NaCuCl2 (R-3m) / HSE06 / calculated band gap 4.5 eV
FeNiSi4 (R-3m), spin-restricted / PBE / calculated band gap 0.0 eV
AgPbI3 (C2/m) / r2SCAN+rVV10 / formation energy -0.5 eV per atom
Na2ZnTiO4 (C2221) / HSE06 / volume per atom 14 Å^3/atom
CsHoS2 (R-3m) / r2SCAN+rVV10 / volume per atom 28 Å^3/atom
O3-type NaFeO2 / r2SCANh / net magnetization 1.2 Bohr magnetons per atom [expt.: saturation moment per atom = 1.25 μB (in a saturating field, pulsed-field magnetization to 25 T)]
Li3LuBi2 (P-3m1) / HSE06 / net magnetization 0.0 Bohr magnetons per atom
KBaHgBi (P4/nmm) / r²SCAN / density 6.39 g cm⁻³ / E_compound − E_competing phases 15 meV per atom / E_coh 2.16 eV per atom
rhombohedral TiF3 (R-3c), double counting: following, kelvin: 600 / PBEsol+DMFT at 600 K, paramagnetic / DMFT bandgap Eg in the PM phase 2.6 eV / DMFT long-time local moment along one axis in the paramagnetic state, maximum over sites 1.0 μ_B / maximum DMFT instantaneous local moment √⟨m_z²⟩ 1.20 μ_B
SrSiS3 (P212121), start: r²SCAN / GW (G0W0 from r2SCAN) / calculated band gap 5.0 eV
VSe (P63/mmc) / HSE06 / calculated minimum direct band gap 3.00 eV / density 5.76 g cm⁻³
YMgTl (P-62m) / r²SCAN / volume per atom 25 Å^3/atom [expt.: volume = 24.92 Å³/atom (diffraction)]
Li3Fe2V3O8 (C2/m) / r2SCAN+U (remark: the magnetic order is undecided) / maximum local magnetic moment 3.45 μ_B / magnetization 0.47 T / energetic preference for ferromagnetism over the lowest-lying alternative ordering -45 meV per magnetic atom
Gd2Ru3Ir (P63/mmc) / r²SCAN / shear modulus 41 GPa / modulus of elasticity 114 GPa
Zr7Zn2Te2 (Imm2) / r²SCAN / formation energy -0.5 eV per atom
LaYAl2O6 (Pmn21) / PBE / net magnetization 0.0 Bohr magnetons per atom
K2PdAs2 (Cmcm) / HSEsol / volume per atom 28 Å^3/atom
Rb5Au4S8Cl (Pmmm) / r²SCAN / density 4.97 g cm⁻³ / E_compound − E_competing phases 24 meV per atom / E_coh 3.19 eV per atom
ordered FeGe0.5Si0.5 (P21) / r²SCAN / formation energy -0.1 eV per atom
Tm3O3ICl2 (C2/m) / PBE / volume per atom 23 Å^3/atom
Na2WReO6 (P21/c) / r2SCAN+rVV10 / net magnetization 0.0 Bohr magnetons per atom
AgBiS2 (Fd-3m), temperature: 300 / PET-OMAD, anharmonic (SCPH), static frequency at 300 K (on a structure that the potential relaxed and DFT didn't) / static-limit frequency of the softest q = 0 optical phonon at room temperature from SCPH with a machine-learned force field 35 cm^-1
BeZr6Cl12 (R-3) / r2SCAN+rVV10 / volume per atom 23 Å^3/atom
LiZrIrSn (F-43m) / PBE / density 9.94 g cm⁻³ / E_compound − E_competing phases -113 meV per atom / E_coh 5.34 eV per atom
SrB4O7 (Cm) / r²SCAN / shear modulus 70 GPa / modulus of elasticity 173 GPa
AgNbSe2 (P63/mmc) / r2SCAN+D4 / volume per atom 22 Å^3/atom
Lu2Fe14Co3 (R-3m) / r²SCAN / formation energy -0.1 eV per atom
RbYS2 (R-3m) / HSE06 / calculated band gap 3.3 eV [expt.: RbYS2 (R-3m): band gap = 4.04 eV (doped, band edge in photoluminescence excitation)]
La2GaMoO6 (P21/c) / r²SCAN / density 7.12 g cm⁻³ / E_compound − E_competing phases 57 meV per atom / E_coh 6.21 eV per atom
CdFe2S4 (Pban) / r²SCAN / net magnetization 0.0 Bohr magnetons per atom
MnV2O5 (C2/c) / r2SCAN+U / density 3.97 g cm⁻³ / E_compound − E_competing phases 32 meV per atom
Cs2TcI4Cl2 (I4/mmm) / r2SCAN+rVV10 / density 4.59 g cm⁻³ / E_compound − E_competing phases 23 meV per atom / E_coh 3.09 eV per atom